1. Te (tellurium) [P3_121, trigonal]: r²SCAN+D4 volume per atom 34.6 A^3/atom; vs experimental value: volume = 33.77 Å³/atom (diffraction)
2. BiVAs2Cl2 [Pm, monoclinic], cell parameters taken from LuVAs2Cl2: PBE+D3(BJ) mean NN distance 2.499 Å, mean bond length between the Bi site and its 6 nearest neighbours 3.013 Å
3. SrSnO3 (strontium stannate) [Imma, orthorhombic]: MACE-MPA-0 (machine-learned potential) volume per atom 13.7 A^3/atom; vs experimental value: SrSnO3 (Pnma): volume = 13.13 Å³/atom (diffraction)
4. NbWS4, free-standing 2D crystal, in-plane uniaxial ε = +2%, ⊥ shortest lattice translation, other dimensions kept constant: PET-OMAD-S (machine-learned potential) energy relative to the unstrained structure 3.866 meV per atom, in-plane uniaxial stress (+ tensile, − compressive) 2.035 N/m
5. MgCdZn2O4 [P1, triclinic], ordered, space group P1, 73% unlike pairs: SevenNet-l3i5 (machine-learned potential) volume per atom 13.4 A^3/atom
6. In3PAsSb [P3m1, trigonal]: PET-OMat-S (machine-learned potential) volume per atom 30.8 A^3/atom
7. RuCoPt2Si8 [P2/m, monoclinic], under 2.5 GPa: revTPSS average DOS within approximately ±0.4 eV of the Fermi level 0.282 states/eV per atom
8. In2GaAlO6 [R3, rhombohedral], under 6 GPa: HSE06@PBE computed smallest direct gap 4.171 eV
9. ordered W0.5Mo0.5Se2, free-standing 2D crystal: hybrid DFT (HSE06) EA 3.68 eV
10. TiPBr [P-6m2, hexagonal], biaxial ε∥ = +0.75%, (0001) plane: rVV10 εzz (z normal to the (0001) plane) -0.353 %
11. Nb2W3C2N3 [P-6m2, hexagonal], biaxial ε∥ = +1%, (0001) plane: DFT-PBE average DOS within approximately ±0.2 eV of the Fermi level 0.269 states/eV per atom, energy relative to the unstrained structure 4.971 meV per atom, mean in-plane stress σ∥ (positive = tensile) 7.427 GPa
12. Mg2CdZnO4 [P3m1, trigonal], biaxial ε∥ = +1%, (11-20) plane: DFT-PBEsol εzz (z normal to the (11-20) plane) -1.085 %